Calculated properties

Task: estimate the a photodiode's simulation (drift-diffusion, with HSE06's gap and AMSET on r²SCAN's bands) result for ZnHfN2 [P3m1] (remark: for evenly absorbed light, since the calculation absorbs none).
Answer: photodetector bandwidth 12.81 GHz and saturation photocurrent density 13684.4 A/cm²

Q: What does HSE06+D3 give for CdZnTeS [R3m]?
A: The ΔE$_f$ is -0.65 eV/atom.

Task: estimate the r²SCANh result for Nd2TiO5 [Pnma].
Answer: ΔE$_f$ -3.67 eV/atom

Task: estimate the r²SCAN+rVV10 result for L10 MnGa [P4/mmm].
Answer: total magnetic moment per atom 0.00 Bohr magnetons per atom

Task: estimate the DD-RSH-CAM with spin-orbit coupling result for chalcopyrite AgGaS2 [I-42d].
Answer: calculated E$_{gap}$ 2.78 eV
In the lab, it shows a band gap of 2.64 eV (optical absorption edge).

Task: estimate the HSE06 result for lanthanum stannate [Fd$\bar{3}$m].
Answer: total magnetic moment per atom 0.00 Bohr magnetons per atom

Task: estimate the r²SCAN+U result for AgTiF6 [P-1].
Answer: maximum atomic magnetic moment μ$_{max}$ 0.62 Bohr magnetons, spontaneous magnetization 0.00 T and energy of the lowest non-ferromagnetic order relative to the ferromagnetic state -5 meV per magnetic atom

Task: estimate the r²SCAN+rVV10 result for ordered Mg$_{0.5}$Zn$_{0.5}$S [P$\bar{4}$m2].
Answer: cell volume per atom 20.9 Å3/atom